Computed values

Calculations on MgFeIr2 (Fm-3m) with r²SCAN yield a largest atomic moment of 3.42 μB, a magnetisation of 0.87 T, a size of the spin polarisation at Fermi level of 51 % and a lead of parallel spins over the best other order of 34 meV per magnetic atom. Calculations on CrZn₃P₄ (P1) with r2SCAN+rVV10 (remark: the magnetic order is undecided) yield a largest atomic moment of 2.70 μB, a magnetisation of 0.07 T, a size of the spin polarisation at Fermi level of 24 % and a lead of parallel spins over the best other order of -83 meV per magnetic atom. With r2SCAN+U+rVV10, we obtain for Cu₂OF₂ (Fddd) a largest atomic moment of 0.72 μB, a magnetisation of 0.00 T and a lead of parallel spins over the best other order of -14 meV per magnetic atom. With r2SCAN+rVV10, we obtain for VSe (P6₃/mmc) a largest atomic moment of 2.36 μB, a magnetisation of 0.00 T and a lead of parallel spins over the best other order of -255 meV per magnetic atom. Calculations on La3Hf4N3 (R-3m) with r²SCAN (remark: the magnetic order is undecided) yield a largest atomic moment of 0.13 μB, a magnetisation of 0.02 T, a size of the spin polarisation at Fermi level of 1 % and a lead of parallel spins over the best other order of 0.4 meV per magnetic atom. Calculations on NiSi₂S₅ (Cmcm) with r2SCAN+rVV10 yield a largest atomic moment of 1.41 μB, a magnetisation of 0.00 T and a lead of parallel spins over the best other order of -8 meV per magnetic atom. With r2SCAN+U, we obtain for KMoO₂ (R-3m) a largest atomic moment of 1.78 μB, a magnetisation of 0.00 T and a lead of parallel spins over the best other order of -61 meV per magnetic atom. Calculations on Mn2VO6 (P42/mnm) with r2SCAN+U yield a largest atomic moment of 2.72 μB, a magnetisation of 0.95 T and a lead of parallel spins over the best other order of 16 meV per magnetic atom. Calculations on Y₂Sc₂ZrP₃ (P2₁/m) with r2SCAN+rVV10 yield a largest atomic moment of 0.25 μB, a magnetisation of 0.00 T, a size of the spin polarisation at Fermi level of 0.00 % and a lead of parallel spins over the best other order of -8 meV per magnetic atom. Calculations on Ba₂SrNb₂As₄ (C2/m) with r²SCAN (remark: the magnetic order is undecided) yield a largest atomic moment of 0.23 μB, a magnetisation of 0.00 T, a size of the spin polarisation at Fermi level of 0.00 % and a lead of parallel spins over the best other order of -2.6 meV per magnetic atom. Calculations on TiRuTeO₇ (P2₁/c) with r2SCAN+rVV10 yield a largest atomic moment of 0.91 μB, a magnetisation of 0.00 T and a lead of parallel spins over the best other order of -105 meV per magnetic atom. With r2SCAN+rVV10, we obtain for AlCO₄ (Pm) (remark: the magnetic order is undecided) a largest atomic moment of 0.57 μB, a magnetisation of 0.06 T and a lead of parallel spins over the best other order of 0.0 meV per magnetic atom. Calculations on Y5ThCo3C6 (Imm2) with r²SCAN yield a largest atomic moment of 1.80 μB, a magnetisation of 0.00 T, a size of the spin polarisation at Fermi level of 0.00 % and a lead of parallel spins over the best other order of -30 meV per magnetic atom. With GGA-PBEsol, we obtain for TiNb₂S₄ (Pnnm) a largest atomic moment of 0.40 μB, a magnetisation of 0.00 T, a size of the spin polarisation at Fermi level of 0.00 % and a lead of parallel spins over the best other order of -5 meV per magnetic atom. With r²SCAN, we obtain for Hf₂VAu (P4/nmm) a largest atomic moment of 1.49 μB, a magnetisation of 0.00 T, a size of the spin polarisation at Fermi level of 0.00 % and a lead of parallel spins over the best other order of -28 meV per magnetic atom. With r2SCAN+rVV10, we obtain for In₂CrTe₆ (P-1) a largest atomic moment of 3.17 μB, a magnetisation of 0.00 T and a lead of parallel spins over the best other order of -1 meV per magnetic atom. With r²SCAN, we obtain for SrFe₄Si₂P₂ (C2/m) (remark: the magnetic order is undecided) a largest atomic moment of 2.81 μB, a magnetisation of 0.00 T, a size of the spin polarisation at Fermi level of 0.00 % and a lead of parallel spins over the best other order of -1 meV per magnetic atom. With r²SCAN, we obtain for Ni₆GaAl (P4/mmm) a largest atomic moment of 0.37 μB, a magnetisation of 0.24 T, a size of the spin polarisation at Fermi level of 59 % and a lead of parallel spins over the best other order of 28 meV per magnetic atom. With r²SCAN, we obtain for Ti₃CrC (P4/mmm) (remark: the magnetic order is undecided) a largest atomic moment of 2.00 μB, a magnetisation of 0.14 T, a size of the spin polarisation at Fermi level of 43 % and a lead of parallel spins over the best other order of 1 meV per magnetic atom. Calculations on IrO₃F (P2₁/c) with r2SCAN+rVV10 yield a largest atomic moment of 0.50 μB, a magnetisation of 0.00 T, a size of the spin polarisation at Fermi level of 0.00 % and a lead of parallel spins over the best other order of -21 meV per magnetic atom. With r²SCAN, we obtain for MnFeAs (Cmc2₁) a largest atomic moment of 3.75 μB, a magnetisation of 0.00 T and a size of the spin polarisation at Fermi level of 0.00 %. Experiment gives MnFeAs (Cu2Sb type, P4/nmm) an ordered moment of 3.6 μB (for Mn, M(II) site, mainly Mn). Calculations on Mn₂V₂O₇ (Fdd2) with r2SCAN+U (remark: the magnetic order is undecided) yield a largest atomic moment of 4.06 μB, a magnetisation of 0.80 T and a lead of parallel spins over the best other order of 0.0 meV per magnetic atom. Experimentally, Mn2V2O7 (alpha, triclinic, P-1) has an ordered moment of 5.19 μB (single crystal, for Mn, 4 K, single-crystal neutron diffraction refinement). Calculations on Ca2Fe2TaN5 (P1) with r²SCAN yield a largest atomic moment of 3.24 μB, a magnetisation of 0.00 T and a lead of parallel spins over the best other order of -343 meV per magnetic atom. Calculations on Cu₂NiTeO₅ (C2/m) with r2SCAN+U (remark: the magnetic order is undecided) yield a largest atomic moment of 1.68 μB, a magnetisation of 0.00 T and a lead of parallel spins over the best other order of -0.8 meV per magnetic atom.